Ga2ZnS4 [Fd-3m] by DFT-PBEsol => m_h* (harmonic average over directions) 0.670 mₑ
ZrSi7C8 [Pm] by GFN1-xTB (tight binding) => calculated band-gap energy 1.24 eV
HgK4P2 [R-3m] by DFT-PBEsol (remark: doubtful) => m_h* (harmonic average over directions) 2.245 mₑ
Co7Ho4Si2 [Pbam] by DFT-PBE => ΔE_f -0.33 eV/atom
NbLi2Se2 [P-4m2], (001) biaxial strain, ε = +1.6% by DFT (r2SCAN) => lattice strain perpendicular to the (001) planes -1.370 %
Ti4S7Te [R3m] by MACE-MPA-0 (machine-learned potential) => bulk modulus 48 GPa
Ta3Hf3BC5 [Cm], (001) biaxial strain, ε = +0.8% by PET-OMat-S (machine-learned potential) => cell volume per atom 12.1 Å3/atom
NaAuO [P4/mmm] by WC (remark: without LO-TO splitting) => highest optical phonon frequency at Γ 600 cm⁻¹
Cu2As2O7 [C2] by SevenNet-l3i5 (machine-learned potential) (remark: not the ground state) => cell volume per atom 13.2 Å3/atom [expt.: Cu2As2O7 (C2/c): volume 12.40 Å³/atom (293 K, diffraction)]
CdSn3O4 [P4mm], on the lattice of MgSn3O4 by HSE06@PBE => calculated E_g^dir 1.664 eV
BaPbTi2O6 [Pmm2] by BLYP (remark: doubtful: it includes the strain energy of another functional's geometry) => ΔE_f -2.89 eV/atom
ordered Ta0.5Nb0.5C [P-6] by DFT-PBE => cell volume per atom 12.2 Å3/atom
Ta2MoHg [Fm-3m] by r2SCAN+SOC (remark: doubtful) => DOS(E_F) 0.162 states/eV per atom
GaInNSb [R3m] by DFT-PBEsol => unit-cell edge length a 3.877 Å, lattice parameter c 19.77 Å, crystal density 6.200 g/cm³, mean nearest-neighbor separation 2.181 Å, shortest bond length from Sb to its first coordination sphere 2.567 Å, maximum first-shell Sb–neighbour separation r_max 2.863 Å
Nb3W2Mo2 [Fmm2], +2.25% biaxial strain in the (001) plane by optB88-vdW => mean density of states in a window of roughly ±0.2 eV centred on E_F 0.669 states/eV per atom
Pb3CdSe2Te2 [R3m] by DFT-PBEsol => unit-cell edge length a 4.362 Å, lattice parameter c 42.47 Å, crystal density 8.166 g/cm³, mean nearest-neighbor separation 3.026 Å, shortest bond length from Se to its first coordination sphere 2.902 Å, maximum first-shell Se–neighbour separation r_max 3.067 Å
Hg2SSe [R3m] by DFT-PBE => cell volume per atom 28.9 Å3/atom
NbW3S2Se6 [Pm] by GFN1-xTB (tight binding) => lowest optical phonon frequency at Γ (imaginary shown as negative) 21.39 cm⁻¹
TaW3Si8 [P2/m] by DFT (r2SCAN) => ΔE_f -0.31 eV/atom
cubic TiSrO3 [Pm-3m], (001) biaxial strain, ε = +0.75% by hybrid DFT (HSE06) => calculated E_g^dir 3.670 eV [expt.: unstrained TiSrO3 (cubic perovskite, Pm-3m): smallest direct gap 3.77 eV (single crystal, 300 K, spectroscopic ellipsometry)]
AlIn6As7 [I-4m2] by PET-OMAD-S (machine-learned potential) => lowest optical phonon frequency at Γ (imaginary shown as negative) 34.53 cm⁻¹
Nb3CrN4 [C2/m] by optB86b-vdW (remark: not the ground state) => mean density of states in a window of roughly ±0.2 eV centred on E_F 0.513 states/eV per atom, spin polarization ratio near the Fermi energy 19.77 %, largest local magnetic moment (spin contribution) 2.248 Bohr magnetons
HgAg3 [Pm-3m] by r2SCAN+rVV10 => bulk modulus 103 GPa
rock-salt HfN [Fm-3m] by DFT-PBEsol => elastic stiffness constant C44 126.9 GPa, polycrystalline Poisson's ratio ν (Hill average) 0.253, longitudinal wave speed c_L in a polycrystal 6.087 km s⁻¹, shear sound speed (polycrystalline) 3.498 km s⁻¹, Debye temperature from elastic constants 514.4 K [expt.: C44 150 GPa (rock salt), Poisson's ratio 0.28 (sound velocity), Debye temperature 421 K (calorimetric)]